Calculated properties

Ag15B16BrO32 (P1) by r2SCANh => computed band-gap energy 2.6 eV
3R-NbS2, scheme: MBD-FI, parts: layers by HSE06+TS => exfoliation energy from HSE06 with the Tkatchenko–Scheffler correction 37.8 meV/Å²
Ag2SO2 (P213) by r²SCAN => density 6.06 g/cm3, energy above the lowest-energy combination of other phases 29 meV atom⁻¹, cohesive energy 3.57 eV/atom
LaBiO4 (C2/c) by r²SCAN => magnetic moment per atom 0.0 Bohr magnetons per atom
IrRhSb (100) (Pnma, #62) by r²SCAN => γ_surf 1.2 J/m^2
NaGdZn6V16O48 (P1) by r²SCAN => formation energy -2.4 eV/atom
Al3In3SiS8 (P222, #16) by GGA-PBEsol => computed band-gap energy 0.2 eV
Pb2Ag3Ge3P6 (321) (I-43m, #217) by r²SCAN (remark: perhaps lowered by a distortion) => γ_surf 0.8 J/m^2
Sc2Te3 (R-3c) by r2SCAN+rVV10 => cell volume per atom 30 Å³/atom; vs expt.: Sc2Te3 (Fddd): volume = 29.41 Å³/atom (298 K, diffraction)
Nb2PSe2 (R-3m), (0001) surface by r²SCAN => vacuum work function 5.5 eV
BaFeO2 (P42/mmc) by r2SCAN+U => magnetic moment per atom 0.0 Bohr magnetons per atom
GaInZnO4 (P2/m, #10) by HSE => computed minimum direct band gap 3.40 eV; vs expt.: GaInZnO4 (R-3m): band gap = 3.5 eV (single crystal)
Be3Zn2Te5 (Cmc21, #36) by r²SCAN => elastic shear modulus 33 GPa, modulus of elasticity in tension 82 GPa
Ta4Hf2C5 (R-3m, #166) by r²SCAN => elastic shear modulus 198 GPa, modulus of elasticity in tension 481 GPa
cubic diamond (C) by r2SCAN+rVV10 => cell volume per atom 6 Å³/atom; vs expt.: volume = 5.67 Å³/atom (303 K, diffraction)
Hg2ZnO3 (Cmc21) by r²SCAN => bulk modulus 109 GPa